DFT results

formula	space group	case	expt.	method	result
In3AgAs2Se2	P-4m2	-	-	PET-OMAD-S (machine-learned potential)	G_Hill 19.25 GPa; E_VRH 51.46 GPa; elastic constant C11 84.61 GPa; elastic constant C12 29.48 GPa; elastic constant C13 44.12 GPa; elastic constant C33 66.92 GPa
ordered Hg0.5Zn0.5Se0.5Te0.5	Pmm2	-	-	PET-OMAD-S (machine-learned potential)	cell volume per atom 28.2 Å^3/atom
MgCaSi	Pnma	+1.6% [001] uniaxial strain	unstrained MgCaSi (Pnma): volume = 22.93 Å³/atom (296 K, diffraction)	PET-OMat-S+D3(BJ) (machine-learned potential)	cell volume per atom 22.0 Å^3/atom
Fe2InAgTe4	I-42m	-	-	PBEsol	ΔEf 0.05 eV/atom